Computed values

r2SCAN+rVV10 gives ScSiTe (space group P4/nmm) an enthalpy of formation of -0.81 eV atom⁻¹.
r2SCAN gives BaO$_{3}$ (space group #113) an enthalpy of formation of -1.45 eV atom⁻¹.
r2SCAN+rVV10 predicts that Li2AgSb (space group F-43m) has a G-modulus of 25 GPa and a Young's modulus of 65 GPa.
r2SCAN predicts that MgGaAlO4 (space group P4122) has a bulk modulus K of 206 GPa.
r2SCAN+U gives Li$_{9}$NiCo$_{5}$Si$_{5}$O$_{20}$ (space group #7) a theoretical bandgap energy of 1.87 eV.
r2SCAN+rVV10 gives Ba$_{7}$Ta$_{6}$O$_{21}$ (space group #194) a total magnetic moment per atom of 0.00 μB/atom.
r2SCAN+rVV10 predicts that Rb$_{2}$Ba$_{3}$Au$_{18}$ (space group #166) has a volume of 23.5 Å3/atom.
r2SCAN predicts that the (111) surface plane of TaGa (space group #63) has a WF of 4.76 eV.
r2SCAN+rVV10 predicts that TlSnNb$_{2}$S$_{4}$ (space group #164) has a theoretical bandgap energy of 0.00 eV.
HSE06 gives spinel magnesium scandium selenide (space group #227) a theoretical bandgap energy of 2.01 eV. In experiments on it, the optical gap is 2.3 eV (a weak edge, below a stronger one near 2.8 eV, at 295 K, from a Tauc plot of absorption, on a powder).
r2SCAN gives the (001) surface plane of Ir$_{2}$Ga (space group #10) a surface formation energy of 1.66 J m⁻².
DD-r2SCANH gives LaSmO$_{2}$I$_{2}$ (space group #51) (remark: 4f levels left out) a theoretical bandgap energy of 5.67 eV.
r2SCAN gives the (131) surface plane of Ta$_{3}$ZnN (space group #63) a surface formation energy of 2.47 J m⁻².
the study of adsorption in HSE06 (starting from r2SCAN's structures) gives the (001) surface plane of CuZn$_{2}$AlS$_{4}$ (space group #111) a CO adsorption energy (HSE06) of -0.17 eV.
HSE06 gives NaAlThO4 (space group Pnma) a total magnetic moment per atom of 0.00 μB/atom.
optB86b-vdW gives Swarts reagent (SbF$_{3}$) (space group #40) a total magnetic moment per atom of 0.00 μB/atom.
r2SCAN gives HfMoN (space group P4/nmm) a volume of 13.1 Å3/atom.
r2SCAN predicts that L10 iron platinum has a G-modulus of 89 GPa and a Young's modulus of 234 GPa.
r2SCAN predicts that trihafnium tetranitride (Hf$_{3}$N$_{4}$) (space group #12) has a G-modulus of 130 GPa and a Young's modulus of 323 GPa.
DD-RSH-CAM gives lithium aluminium oxide (LiAlO$_{2}$) (space group #227) a theoretical DD-RSH-CAM minimum direct gap minus fundamental gap of 0.02 eV.
r2SCAN gives a (110) slab of Sr2ScTaSi2O10 (space group P-1) (against: GaN) a semi-local DFT ionization potential (IP) of 6.86 eV and an electron affinity E$_{ea}$ calculated with a semilocal XC functional of 2.48 eV.
a search for hops corrected in HSE06 (with a learned potential, which alone relaxed some or all structures) predicts that La$_{2}$Ti$_{2}$Si$_{2}$O$_{11}$ (space group #12) (ion: Cu, by: interstitial, directions: 1) has a HSE06 diffusion barrier for interstitial copper along the most favourable path of 3.11 eV.
r2SCAN gives W4As (space group P4/nmm) a volume of 16.9 Å3/atom.
r2SCAN gives the (151) surface plane of YCoSi$_{2}$ (space group #63) (spin-restricted) a surface formation energy of 1.70 J m⁻².
r2SCAN predicts that RbTlF$_{4}$ (space group #57) has a crystal density of 5.58 g/cm³, a decomposition energy ΔE$_{d}$ (compound minus competing phases) of -2 meV/atom and a cohesive energy per atom of 3.46 eV atom⁻¹. As measured, RbTlF4 (Pca21) has a density of 5.77 g/cm³ (measured density).
LDA against the same mixture relaxed again predicts that Lu15In4HfN20 (space group R3m) (compare: mixture) has a ΔE$_{LDA}$ vs. competing-phase mixture of 36 meV/atom.
HSE06 predicts that SbAsO$_{4}$ (space group #20) has a theoretical smallest direct band-gap energy E$_{g}$,dir of 4.56 eV and a crystal density of 4.43 g/cm³.
r2SCAN predicts that RbLaIr4Si4 (space group P4/mmm) has a crystal density of 9.14 g/cm³, a cohesive energy per atom of 5.99 eV atom⁻¹ and a N(E$_{F}$) of 0.385 per eV per atom.
HSE06 predicts that Hg$_{2}$ZnTeSe$_{2}$ (space group #119) has a theoretical smallest direct band-gap energy E$_{g}$,dir of 0.32 eV and a theoretical E$_{g}$ (with SOC) of 0.12 eV.
r2SCAN predicts that Co$_{3}$GaGe$_{2}$ (space group #191) has a r.m.s. velocity on the Fermi surface of 3.96 10⁵ m/s, a plasma energy along the a direction of 2.10 eV, an unscreened plasma frequency along b of 2.10 eV and a plasma energy along the c direction of 4.66 eV.
r2SCAN predicts that LaZr2N3 (space group P-3m1) has a total magnetic moment per atom of 0.00 μB/atom.
r2SCAN gives Ca$_{3}$Sn$_{2}$O$_{7}$ (space group #38) a G-modulus of 55 GPa and a Young's modulus of 147 GPa.